DFT results

r²SCAN, of the electrons alone, at long wavelengths predicts that BeHfF6 (P1) has an optical index n of 1.507 and a double refraction of 0.031. r²SCAN, of the electrons alone, at long wavelengths gives Tl2ZrTeO6 (Fm-3m) an optical index n of 2.380 and a double refraction of 0.000. r²SCAN, of the electrons alone, at long wavelengths gives Cs2Sr2W3O12 (P2_13) an optical index n of 1.590 and a double refraction of 0.000. When ThGeO4 (I41/amd) is measured, the refractive index is 1.954 (at 589 nm, along c, polarizing microscope). r²SCAN, of the electrons alone, at long wavelengths predicts that scheelite-type ThGeO4 has an optical index n of 2.028 and a double refraction of 0.000. r²SCAN, of the electrons alone, at long wavelengths predicts that NaAsF6 (R3) has an optical index n of 1.322 and a double refraction of 0.001. PBEsol, of the electrons alone, at long wavelengths predicts that BiTaO4 (C2/c) has an optical index n of 2.525 and a double refraction of 0.167. r²SCAN, of the electrons alone, at long wavelengths predicts that Rb2HfF6 (P-3m1) has an optical index n of 1.460 and a double refraction of 0.017. r²SCAN, of the electrons alone, at long wavelengths predicts that Tc5ZnGa3Si6 (P1) has an optical index n of 4.920 and a double refraction of 0.595. r²SCAN, of the electrons alone, at long wavelengths gives Zr3O4F4 (P-43m) an optical index n of 1.972 and a double refraction of 0.000. When KNO3 (Pnma) is measured, the refractive index is 1.335 (at 589 nm, lower of two listed indices). When KNO3 (niter, Pnma) is measured, the size of the birefringence is 0.172 (single crystal, at 589 nm). r²SCAN, of the electrons alone, at long wavelengths predicts that KNO3 (P6322) has an optical index n of 1.402 and a double refraction of 0.147. r²SCAN, of the electrons alone, at long wavelengths gives K2SrBe2H8 (R-3m) an optical index n of 1.756 and a double refraction of 0.051. r²SCAN, of the electrons alone, at long wavelengths gives TbScS3 (Pnma) an optical index n of 2.696 and a double refraction of 0.084. As measured, Ba0.5Sr0.5TiO3 (alloy, cubic perovskite, Pm-3m) has a refractive index of 2.19 (at 850 nm, 298 K, average over 800-900 nm, polycrystalline PLD film on quartz, transmittance). HSE06, of the electrons alone, at long wavelengths predicts that BaSrTi2O6 (Cm) has an optical index n of 2.198 and a double refraction of 0.072. r²SCAN, of the electrons alone, at long wavelengths predicts that RbNaSiO3 (Aea2) has an optical index n of 1.527 and a double refraction of 0.021. As measured, InF3 (R-3c) has a refractive index of 1.453 (at 589 nm). r²SCAN, of the electrons alone, at long wavelengths gives InF3 (Pm-3m) an optical index n of 1.422 and a double refraction of 0.000. r²SCAN, of the electrons alone, at long wavelengths gives Ca3WO6 (R3) an optical index n of 1.970 and a double refraction of 0.023.